DFT results

When the (010) surface plane of Bi$_{2}$S$_{2}$Se (#71) (11.1 Å film) is calculated with N12-SX, the computed direct band gap is 1.727 eV. When a two-dimensional crystal of Bi$_{2}$Se$_{2}$Te (#160) (3 layers) is calculated with rVV10 (remark: doubtful: the gap is so narrow that the bands may be crossed or inverted), the computed direct band gap is 0.195 eV. When bulk Bi2Se2Te (alloy, R-3m) is measured, the band gap is 0.25 eV (ARPES at 10-80 K). We ran rVV10 on a two-dimensional crystal of PtTeSe$_{4}$ (#2) (1 layer) and found that its computed direct band gap is 0.682 eV. We ran LDA on the (010) surface of AgGaS2 (Pna21) (11.9 Å film) and found that its computed direct band gap is 1.405 eV. Experimentally, AgGaS2 (Pna21) has a band gap of 2.7 eV (nanostructure, 295 K, optical absorption). When ZrPbO4 (I41md) is calculated with GGA-PBEsol, the computed direct band gap is 0.801 eV. When the (10-10) surface of CdSn3Se4 (R-3m) (6.0 Å film) is calculated with HISS, the computed direct band gap is 0.641 eV. We ran optB86b-vdW on the (110) surface of Sn3Se4 (C2/m) (3.8 Å film) and found that its computed direct band gap is 0.604 eV. When a two-dimensional crystal of ZrSn$_{2}$S$_{2}$Se$_{4}$ (#8) (2 layers) is calculated with HSE06+D3, the computed direct band gap is 1.637 eV. We ran HSE on TlCdF$_{2}$Br (#99) and found that its computed direct band gap is 4.173 eV. We ran HSE on the (110) surface plane of ScCuSnS$_{3}$ (#36) (7.2 Å film) and found that its computed direct band gap is 2.249 eV. When a (100) film of CsBi2F7 (about 7 Å thick (on the ordered crystal's own axes), with Cl for the outermost F) is calculated with r²SCAN, the computed direct band gap is 3.996 eV. We ran HSE06+D3 on Ag$_{2}$TeI$_{6}$ (#162) and found that its computed direct band gap is 2.142 eV. We ran HSE03 on the (100) surface plane of CsK$_{2}$AsO$_{4}$ (#121) (12.7 Å film) and found that its computed direct band gap is 4.196 eV. We ran HSEsol on the (010) surface plane of monoclinic Cu$_{2}$SiS$_{3}$ (16.6 Å film) and found that its computed direct band gap is 2.026 eV. In the lab, bulk Cu2SiS3 (Cc) shows a band gap of 2.56 eV (powder). When the (100) surface plane of Ga$_{3}$Al$_{2}$P$_{5}$ (#44) (7.7 Å film) is calculated with HISS, the computed direct band gap is 2.351 eV. We ran rVV10 on a two-dimensional crystal of Mo$_{2}$SSe$_{2}$Te (#8) (3 layers) and found that its computed direct band gap is 0.815 eV. We ran HSEsol+SOC on a slab model of the (10$\bar{1}$1) surface of ZrGe$_{2}$O$_{6}$ (about 12 Å thick (on the ordered crystal's own axes)) and found that its computed direct band gap is 4.970 eV. We ran r²SCAN on a two-dimensional crystal of C$_{3}$NH$_{5}$Br (#2) (2 layers) and found that its computed direct band gap is 4.112 eV. When WMo$_{2}$Se$_{3}$Te$_{3}$ (#8) is calculated with HSE06+D3, the computed direct band gap is 1.822 eV. When the (11-20) surface of In4PAsSb2 (P3m1) (11.0 Å film) is calculated with HISS+SOC, the computed direct band gap is 1.324 eV. We ran HISS on Lu$_{2}$Zr$_{2}$O$_{7}$ (#12) and found that its computed direct band gap is 6.754 eV. We ran HSE on the (11$\bar{2}$0) surface plane of CdHg$_{3}$Se$_{2}$Te$_{2}$ (#160) (8.9 Å film) and found that its computed direct band gap is 1.452 eV. We ran HSEsol on a slab model of the (311) surface of lithia (about 14 Å thick, with Ag for the outermost Li) and found that its computed direct band gap is 2.128 eV. When the (010) surface of Mg2Pb2Se3Te (P1) (8.3 Å film) is calculated with r²SCAN, the computed direct band gap is 1.811 eV. When the (010) surface plane of NaAlSe$_{2}$ (#15) (4.4 Å film) is calculated with HSE, the computed direct band gap is 4.099 eV. When the (010) surface plane of MgPb$_{3}$S$_{3}$Se (#8) (8.2 Å film) is calculated with r²SCAN, the computed direct band gap is 1.933 eV. When the (001) surface of AgBO2 (C2/c) (7.6 Å film) is calculated with HSE, the computed direct band gap is 3.759 eV. When GaAlSb$_{2}$ (#31) is calculated with HSE, the computed direct band gap is 1.056 eV and the directionally averaged hole effective mass (harmonic mean) is 0.167 m₀. When the (11$\bar{2}$0) surface plane of SrCaNI (#166) (9.6 Å film) is calculated with PBEsol+D3(BJ), the computed direct band gap is 1.150 eV. When the (001) surface of HgP2 (P43212) (19.6 Å film) is calculated with HSE, the computed direct band gap is 2.131 eV. We ran HSE on the (010) surface plane of Mg$_{2}$AgInS$_{4}$ (#8) (8.1 Å film) and found that its computed direct band gap is 2.601 eV. When the (100) surface plane of HfWS$_{4}$ (#4) (11.3 Å film) is calculated with HSEsol (remark: doubtful: the gap is so narrow that the bands may be crossed or inverted), the computed direct band gap is 0.180 eV.